First-principles data

When lanthanum metaborate (LaB3O6) [R3, no. 146] is calculated with PBE, the volume is 8.9 Å³/atom. When LaB3O6 (C2/c) is measured, the volume is 10.53 Å³/atom (diffraction).
When Pb3GeO5 [P1, no. 1] is calculated with r²SCAN+rVV10, the volume is 16.6 Å³/atom. Measurements on Pb3GeO5 (P21) find a volume of 16.69 Å³/atom (diffraction).
When SrIn4 [C2/m, no. 12] is calculated with r2SCAN, the volume is 29.2 Å³/atom.
When Tl2CdTiTe4 [I-42m] is calculated with r²SCAN+rVV10, the volume is 32.0 Å³/atom.
When Pd2Cu2Au [P4/nmm, no. 129] is calculated with r2SCAN, the volume is 14.1 Å³/atom.
We ran HSE06+D3 on lutetium oxide bromide (LuOBr) [P4/nmm, no. 129] and found that its volume is 18.8 Å³/atom. Experimentally, it has a volume of 19.73 Å³/atom (293 K, diffraction).
We ran r2SCAN on Ta5B12 [R-3m, no. 166] (without spin polarization) and found that its volume is 9.4 Å³/atom.
We ran r²SCAN+rVV10 on Rb3Ru2F9 [R3m, no. 160] and found that its volume is 15.8 Å³/atom.
When Cs5GdS4 [P-42c, no. 112] is calculated with PBE, the volume is 45.0 Å³/atom.
We ran r²SCAN+rVV10 on Tl2FeAlO4 [I-4, no. 82] and found that its volume is 15.6 Å³/atom.
When bismuth selenide chloride (BiSeCl) [Pnma, no. 62] is calculated with r²SCAN+rVV10, the volume is 27.9 Å³/atom.
We ran r²SCAN+U on K6Ni5Mn6O23 [P1, no. 1] and found that its volume is 12.8 Å³/atom.
When B1 manganous oxide is calculated with r²SCAN+U+rVV10, the volume is 10.8 Å³/atom. When it is measured, the volume is 10.97 Å³/atom (diffraction).
We ran r2SCAN on CaFe4As2 [Cmmm, no. 65] and found that its volume is 16.7 Å³/atom.
We ran r2SCAN on Eu6Sn2NF [Fm-3m, no. 225] and found that its volume is 25.9 Å³/atom.
We ran r2SCAN on Rh6Al5Si2 [R-3m, no. 166] and found that its volume is 13.7 Å³/atom.
When HfV6Sn2Ge4 [P6/mmm, no. 191] is calculated with r2SCAN, the volume is 16.1 Å³/atom.
When SrGe3Br6 [P3m1, no. 156] is calculated with r²SCAN+rVV10, the volume is 31.6 Å³/atom.
When LiMgVF7 [C2, no. 5] is calculated with r²SCAN+U, the volume is 11.0 Å³/atom.
When Ba2Mn3O8 [C2/m, no. 12] is calculated with PBE, the volume is 13.8 Å³/atom.
When BaRuSbF [P4/nmm, no. 129] is calculated with r2SCAN, the volume is 22.9 Å³/atom.
We ran r2SCAN on Ba2CrS3 [P4/nmm, no. 129] and found that its volume is 27.5 Å³/atom.
We ran r2SCAN on BiTaO3Se [P21/m, no. 11] and found that its volume is 19.0 Å³/atom.
When antifluorite Rb2S [Fm-3m] is calculated with r²SCAN+rVV10, the volume is 38.1 Å³/atom. Experimentally, Rb2S (Fm-3m) has a volume of 37.31 Å³/atom (diffraction).
When NpTeSe [Immm, no. 71] is calculated with r²SCAN+rVV10, the volume is 28.4 Å³/atom.
We ran r2SCAN on MnFeIrO6 [P-31c] and found that its volume is 9.8 Å³/atom.
We ran r²SCAN+rVV10 on dilithium sulfide (Li2S) [P-62m, no. 189] and found that its volume is 14.1 Å³/atom. In the lab, Li2S (Fm-3m) shows a volume of 15.62 Å³/atom (diffraction).
We ran r2SCAN on NaAlSi3O8 [P1, no. 1] and found that its volume is 14.1 Å³/atom. In the lab, NaAlSi3O8 (P-1) shows a volume of 12.69 Å³/atom (13 K, diffraction).
We ran r2SCAN on RaBa2WO6 [I4/m] and found that its volume is 17.4 Å³/atom.
We ran PBE on NaFe(SeO4)2 [C2/m, no. 12] and found that its volume is 14.4 Å³/atom. In experiments on it, the volume is 13.34 Å³/atom (diffraction).
When TiMnAs [Pnma, no. 62] is calculated with r2SCAN, the volume is 14.6 Å³/atom.
When Ba2SrPb2O7 [Cm] is calculated with r2SCAN, the volume is 16.5 Å³/atom.